First-principles data

Al2BAs3 [#119], on the lattice of Al2BP3
functional: TM
theoretical VBM–CBM gap: 0.52 eV

NaIn2I3 [#71], -4.5% biaxial strain in the (010) plane
functional: PBE0+SOC
theoretical VBM–CBM gap: 2.36 eV

Rb2YScSe4 [P2/m]
functional: mTASK
theoretical VBM–CBM gap: 3.07 eV

La2BiO2 [I4/mmm], -0.8% biaxial strain in the (001) plane
functional: WC
theoretical VBM–CBM gap: 0.00 eV

In3Al2GaSb6 [#157], +0.75% biaxial strain in the (0001) plane
functional: LDA
theoretical VBM–CBM gap: 0.00 eV

MgBiS2I [#12]
functional: HSE06
theoretical VBM–CBM gap: 2.46 eV

Sn2Te3 [#164]
functional: rVV10
theoretical VBM–CBM gap: 0.00 eV

NOF [P212121], at 4.5 GPa
functional: HSE06+D3(BJ)
remark: doubtful: the cells may differ in a second way, such as a distortion that only some of them made, so their differences needn't come from the stated change
theoretical VBM–CBM gap: 4.37 eV

SrPd2Zn [#166]
functional: HSE06
theoretical VBM–CBM gap: 0.00 eV

InVO2 [#166]
functional: HSE06
theoretical VBM–CBM gap: 0.00 eV

TiRhAu [#15]
functional: r2SCAN+SOC
theoretical VBM–CBM gap: 0.00 eV

V2CGa [#166]
functional: PBEsol+DMFT
theoretical VBM–CBM gap: 0.00 eV

Rh2Ni3 [#71], -1% biaxial strain in the (100) plane
functional: r2SCAN+rVV10
theoretical VBM–CBM gap: 0.00 eV

zinc-blende SiGe, +1% biaxial strain in the (110) plane
functional: SOGGA11-X
theoretical VBM–CBM gap: 2.67 eV
observed: Si0.5Ge0.5 (alloy, amorphous): optical gap = 1.43 eV (film, hydrogenated a-Si,Ge:H, about 50 at.% Ge, magnetron sputtered, Tauc plot)

Pb2Si3C4Ge [#119]
functional: PBEsol+SOC
theoretical VBM–CBM gap: 0.00 eV

KBiSe2 [#160], at 4.5 GPa
functional: PBEsol
theoretical VBM–CBM gap: 1.08 eV
observed: KBiSe2 (R-3m) at ambient pressure: band gap = 1.09 eV (powder, diffuse reflectance)

Ti3Os [#71]
functional: WC
theoretical VBM–CBM gap: 0.00 eV

LaHTeSe [Pm]
functional: HSE06
theoretical VBM–CBM gap: 2.54 eV

HfZrPtS6 [#156]
functional: HSE06+D3(BJ)
theoretical VBM–CBM gap: 1.32 eV

AuIrSe2 [#166], on the lattice of AuIrS2
functional: TPSSh
theoretical VBM–CBM gap: 1.46 eV

CaI2 [R-3m]
functional: HSE06+D3(BJ)
theoretical VBM–CBM gap: 4.54 eV
observed: CaI2 (P-3m1): band gap = 6.0 eV

CuZnSb [#63], on the lattice of CuZnBi
functional: optB88-vdW
theoretical VBM–CBM gap: 0.00 eV

GaAl2N2P [#119]
functional: PBEsol
theoretical VBM–CBM gap: 0.00 eV

Rb2CuAuO4 [#38]
functional: PBEsol+DMFT
theoretical VBM–CBM gap: 1.02 eV

In3N2P [#156]
functional: HSE06
theoretical VBM–CBM gap: 0.00 eV

BaMgIn2 [#225], on the lattice of CaMgIn2
functional: SOGGA11
theoretical VBM–CBM gap: 0.00 eV

Sn2Pb3SeTe4 [#160]
functional: HSE06
theoretical VBM–CBM gap: 0.78 eV

Au4H4SeS3 [#8], -2.4% biaxial strain in the (100) plane, other dimensions held
functional: HSE06+D3(BJ)
theoretical VBM–CBM gap: 2.06 eV

K2PbCl6 [#164]
functional: HISS+SOC
theoretical VBM–CBM gap: 3.26 eV

CsAlO2 [#122], on the lattice of RbAlO2
functional: revTPSS
theoretical VBM–CBM gap: 5.18 eV

Cd2ScZn [F-43m]
functional: LDA
theoretical VBM–CBM gap: 0.00 eV

V4CrFe [#123], +1% biaxial strain in the (001) plane
functional: HSE06
theoretical VBM–CBM gap: 0.00 eV